First-principles data

DFT (PBEsol) gives the (100) surface plane of IrCoSi2 (P2_1) (9.1 Å film) a surface energy of 2.53 J/m2.
DFT (PBEsol) predicts that the (10-10) surface plane of hexagonal palladium silicide (16.8 Å film) has a surface energy of 1.71 J/m2.
Measurements on NbC (Fm-3m) find a formation enthalpy of -140.7 kJ/mol, or -0.7291 eV/atom (298 K). DFT (PBEsol) predicts that rock-salt niobium carbide has an energy of formation of -0.64 eV/atom.
DFT-LDA predicts that a (010) film of zirconia (about 8 Å thick, with Ti for the outermost Zr) has an electron affinity of 2.77 eV.
When ZnS (zincblende, F-43m) is measured, the electron affinity is 3.9 eV. revPBE gives the (11-20) surface plane of wurtzite zinc sulfide (P6_3mc) (7.7 Å film) an electron affinity of 3.41 eV.
DFT-LDA gives a sheet of CdCl2-type cobalt chloride (4 layers) a largest spin moment on one atom of 2.450 μB.
In experiments on AlF3 (R-3c), the volume is 10.90 Å³/atom (diffraction). DFT-LDA predicts that ReO3-type aluminum fluoride has a volume of 11.3 Å³/atom.
DFT (PBEsol) gives Ca4HfZr3S12 (Pm) a hole mass (harmonic mean over directions) of 0.665 m_e and an energy of mixing from CaZrS3 and CaHfS3 in the Pnma structure of 0.092 meV/atom.